Computed values

* high quartz (silicon dioxide): PBE0 computed bandgap 8.09 eV; vs observed: SiO2 (phase not stated): band gap 9.0 eV (indirect)
* monoclinic ordered Ge₀.₂₅Si₀.₇₅O₂ [C2/m, monoclinic]: HSE06@PBE computed bandgap 5.76 eV
* monoclinic ordered Hf₀.₂₅Zr₀.₅Ti₀.₂₅O₂ [Cm, monoclinic]: mBJ computed bandgap 3.77 eV
* NbSnS₂Se₂, free-standing 2D crystal: vdW-DF-cx computed bandgap 0.00 eV
* K2TaVO6 [Fm-3m]: DFT-PBE computed bandgap 0.65 eV
* Ba2ZrTiO6 [P4mm], started as Cm: DFT-PBEsol computed bandgap 2.33 eV; vs observed: Ba2ZrTiO6 (alloy, Pm-3m): band gap 3.3 eV (diffuse reflectance)
* rhombohedral lead titanium oxide [R3m, rhombohedral], constrained to the BaTiO₃ lattice: GW (G0W0 from PBE) (remark: doubtful: the step to a band edge, which was taken from another method's bands, may not hold here) computed bandgap 3.92 eV
* trigonal ScAl₃O₆ [P3̄m1, trigonal], (0001) biaxial strain, ε = -3%: DFT-PBE computed bandgap 4.03 eV
* rhombohedral HgSbSe₂ [R3̄m, rhombohedral], constrained to the HgSbS₂ lattice: DFT-PBE computed bandgap 0.00 eV
* trigonal ordered Al₀.₅In₀.₅N [P3m1, trigonal], constrained to the AlGaN₂ lattice: DFT-HSE06 computed bandgap 2.80 eV; vs observed: Al0.5In0.5N (alloy, wurtzite, P63mc): optical gap 2.56 eV (film, sputtered on sapphire, degenerate n-type 10^20-10^21 cm-3, Burstein-Moss shifted)
* monoclinic YInN₂ [Cm, monoclinic]: DFT-PBE computed bandgap 1.24 eV
* Zn3SSe2 [P3m1], -0.5% uniaxial strain along [1-100]: GLLB-SC computed bandgap 2.51 eV
* monoclinic ordered Ta₁.₅Nb₀.₅O₅ [Pm, monoclinic]: PBE0@PBE computed bandgap 4.33 eV
* ordered In₀.₅Ga₀.₅Te, free-standing 2D crystal: DFT-r2SCAN computed bandgap 1.68 eV
* GaAlN2 [Cm], -1% biaxial strain in the (010) plane: HSE06@PBE computed bandgap 4.12 eV
* orthorhombic ordered Hf₀.₂₅Zr₀.₇₅N [Cmmm, orthorhombic]: vdW-DF-C09 computed bandgap 0.00 eV